First-principles data

compound & symmetry & case & method & result & lab value \\
\hline
orthorhombic TaMo$_{3}$ & #65 & - & GGA-PBE & volumetric mass density 11.90 g/cc; mean nearest-neighbour (NN) spacing 2.730 Å; unit cell dimension a 3.196 Å; lattice parameter b 4.559 Å; length of lattice vector c 8.980 Å; mean distance between the tantalum site and the 8 closest atoms 2.792 Å & - \\
monoclinic Ta$_{3}$Nb$_{2}$C$_{5}$ & #12 & - & GGA-PBE & volumetric mass density 11.65 g/cc; mean nearest-neighbour (NN) spacing 2.232 Å; unit cell dimension a 10.03 Å; lattice parameter b 4.473 Å; length of lattice vector c 7.090 Å; conventional unit-cell parameter β 135.0 degrees & - \\
tetragonal RhAuBi$_{4}$ & #97 & - & GGA-PBEsol & volumetric mass density 12.98 g/cc; mean nearest-neighbour (NN) spacing 2.980 Å; unit cell dimension a 7.068 Å; length of lattice vector c 5.815 Å; mean distance between the bismuth site and the 15 closest atoms 3.461 Å & - \\
monoclinic Zn$_{3}$HgSSe$_{2}$Te & #6 & - & GGA-PBE & volumetric mass density 5.757 g/cc; mean nearest-neighbour (NN) spacing 2.500 Å; unit cell dimension a 7.236 Å; lattice parameter b 4.150 Å; length of lattice vector c 7.266 Å; conventional unit-cell parameter β 109.2 degrees & - \\
rhombohedral MgZnSi$_{2}$O$_{6}$ & #146 & - & DFT-LDA & volumetric mass density 4.616 g/cc; mean nearest-neighbour (NN) spacing 1.806 Å; unit cell dimension a 4.721 Å; length of lattice vector c 13.52 Å; mean distance between the silicon site and the 6 closest atoms 1.792 Å & - \\
orthorhombic PbCdSeTe & #38 & - & GGA-PBEsol & volumetric mass density 7.620 g/cc; mean nearest-neighbour (NN) spacing 2.829 Å; unit cell dimension a 5.875 Å; lattice parameter b 6.150 Å; length of lattice vector c 6.348 Å; mean distance between the lead site and the 5 closest atoms 3.026 Å & - \\
B2 ruthenium aluminide & #221 & - & GGA-PBEsol & volumetric mass density 8.066 g/cc; mean nearest-neighbour (NN) spacing 2.577 Å; unit cell dimension a 2.976 Å; mean distance between the ruthenium site and the 8 closest atoms 2.577 Å & density 7.95 g/cm³ (B2), a = 2.992 Å (diffraction) \\
cubic cadmium pyrotantalate & #227 & +1% uniaxial strain along [110] & GGA-PBEsol & volumetric mass density 8.229 g/cc; mean nearest-neighbour (NN) spacing 2.046 Å; smallest first-neighbour distance of cadmium 2.247 Å; maximum first-shell Cd–neighbour separation r$_{max}$ 2.261 Å; mean lateral strain ε$_{lat}$ -0.272 % & - \\